Crystal & Space group & Case & Functional & Remark & Result & observed \\
\hline
triclinic ferric arsenate & P-1, #2 & - & r2SCAN+U & - & density 4.01 g/cm^3 & FeAsO4 (monoclinic, P21/c): density = 4.32 g/cm³ (single crystal, specific gravity) \\
Li3SbO4 & P2/c & - & DD-r2SCANH with spin-orbit coupling & - & theoretical bandgap energy 6.81 eV & - \\
BaSrCu4Se4 & Pmn21 & - & r2SCAN+rVV10 & - & cell volume per atom 20.7 Å³/atom & - \\
Nb in the Cu matrix at −0.8 GPa and a temperature of 560 °C & - & - & our DFT code (LDA) & positive pressure is hydrostatic tension & solute-vacancy binding energy Eb 0.193 eV; solute relaxation volume (ΔV_rel) 8.28 Å³; attempt rate 5.53 THz; log₁₀ solute diffusivity (cm²/s) -14.03 & - \\
monoclinic beryllium silicate & P21/c, #14 & neutral silicon vacancy & r²SCAN & - & net magnetic moment of the vacancy supercell relative to the pristine supercell 0.00 Bohr magnetons & - \\
monoclinic niobium oxide dichloride & C2, #5 & (100) facet & r2SCAN+rVV10 & - & surface energy γ 0.12 J m⁻² & - \\
WSi & P4/nmm & - & GGA-PBE & - & E_form -0.26 eV atom⁻¹ & - \\
KGeI3 & R3c & - & HSE & - & theoretical minimum direct energy gap 1.82 eV & - \\
CaBe2(PO4)2 & P21/c & - & GGA-PBEsol & - & energy of the relaxed 5d state of Ce³⁺ 3.84 eV & - \\
hexagonal barium gold arsenide (BaAuAs) & P63/mmc, #194 & - & r2SCAN+rVV10 & - & cell volume per atom 27.0 Å³/atom & - \\
SiC (polytype 4H, dopant Al, dopant concentration 10^20.1/cm³, growth temp. 2200 °C, anion share 0) & - & - & our DFT code (r2SCAN) & - & base-10 logarithm of the hole concentration per cm³ 19.57; acceptor level measured from the valence-band edge 0.160 eV; chemical potential excess over saturation -0.395 eV & - \\
Si: silicon with 1 C and 1 Si added, in charge state +2, structure 214bfb & - & - & our DFT code (PBEsol) & - & energy relative to the starting structure 1.10 eV & - \\
rhombohedral titanium tantalum tungsten boride (TiTaWB6) & R3m, #160 & - & r²SCAN & - & net magnetic moment μ 0.00 μB per atom & - \\
hexagonal Ca3GeO5 & P63mc, #186 & - & r²SCAN & - & net magnetic moment μ 0.00 μB per atom & - \\
trigonal YBCl & P-3m1, #164 & - & r2SCAN+rVV10 & - & sliding barrier ΔE_slide 1.08 meV/Å^2 & - \\
trigonal cesium hexafluorohafnate & P-3m1, #164 & - & r2SCAN+rVV10 & - & density 5.48 g/cm^3; decomposition energy ΔEd (compound minus competing phases) -40 meV per atom; cohesive energy 5.27 eV atom⁻¹ & - \\
tetragonal ScSbO4 & I41md, #109 & - & r²SCAN & - & cell volume per atom 11.8 Å³/atom & - \\
orthorhombic lanthanum scandium selenide (LaScSe3) & Pnma, #62 & (001) facet & r2SCAN+rVV10 & - & surface energy γ 0.83 J m⁻² & - \\
rhombohedral Nb2CN & R-3m, #166 & (10-14) facet & GGA-PBE & - & work function Φ 3.43 eV & - \\
cubic Sc-Os-Zn compound Sc2OsZn & Fm-3m, #225 & (111) facet & r2SCAN+rVV10 & - & work function Φ 3.42 eV & - \\
tetragonal Cs-Cu-Au compound CsCu4Au6 & P4/mmm, #123 & - & GGA-PBE & - & cell volume per atom 19.9 Å³/atom & - \\
CuI:Zn (15% CuBr, [Zn] = 10^19.5 cm⁻³, growth temperature 350 °C, anion share 0.6) & - & - & VASP (PBEsol with hybrid band edges) & - & acceptor level measured from the valence-band edge 0.163 eV & - \\
cubic iron disilicide & Fm-3m, #225 & (111) facet & GGA-PBE & - & work function Φ 4.99 eV & FeSi2 (Cmce): work function = 4.7 eV (film, ultraviolet photoelectron spectroscopy) \\
PbNbS2 & P3m1 & - & r²SCAN & - & cell volume per atom 22.2 Å³/atom & - \\